First-principles data

Compound & Space group & System & Method & Remark & Result & measured \\
\hline
CoZnO2 & Cm & - & MACE-MPA-0 (machine-learned potential) & - & bulk modulus B 126 GPa & - \\
Mn2NiO3 & P-3m1 & under uniaxial strain of -1.6% in the [0001] direction & CHGNet 0.3.0 (machine-learned potential) & - & volume per atom 10.7 Å³/atom & - \\
SnGe3Te4 & R-3m & +2.4% biaxial strain in the (10-10) plane, other dimensions held & DFT-r2SCAN & - & computed E_gap 0.00 eV & - \\
NaCaMnF6 & C2/c & - & DFT-r2SCAN & - & maximum site-projected spin moment 3.740 Bohr magnetons & - \\
Ba2ZnWO6 & Fm-3m & - & DFT-PBEsol & doubtful & directional harmonic mean hole mass ⟨1/m_h*⟩⁻¹ 0.819 m_e & - \\
Pr2CuO4 & I4/mmm & under uniaxial strain of -1% in the [100] direction & DFT-PBEsol & - & c 11.73 angstrom; ρ_calc 7.613 g/cc; average nearest-neighbor distance 2.151 angstrom; shortest Pr–neighbor distance in the first coordination shell 2.304 angstrom; longest center-to-vertex distance in the Pr coordination polyhedron 2.599 angstrom; average Poisson strain 0.376 % & unstrained Pr2CuO4 (I4/mmm): a = 3.962, c = 12.236 Å (293 K, neutron powder diffraction) \\
InGaTeSe & P2/m & +0.8% uniaxial strain along [001] & DFT-PBE & - & volume per atom 26.6 Å³/atom & - \\
PtAu & P4/mmm & (110)-plane biaxial strain: -0.5% & DFT-PBEsol & - & lowest zone-center optical phonon frequency (negative if imaginary) 105.7 1/cm & - \\
TiVO4 & Cmmm & +1% uniaxial strain along [001], other dimensions held & PW91 & - & magnetic moment 0.17 μB/atom & - \\
Ti3VO8 & Cm & - & DFT-r2SCAN & - & maximum site-projected spin moment 0.979 Bohr magnetons & - \\
TaWSe4 & P-6m2 & +2% uniaxial strain along [11-20] & DFT (LDA) & - & electronic density of states near the Fermi level (within about 0.2 eV) 0.442 states/eV per atom & - \\
GaAlSb2 & P3m1 & - & HSE06@PBE & - & computed minimum direct band gap 0.758 eV & - \\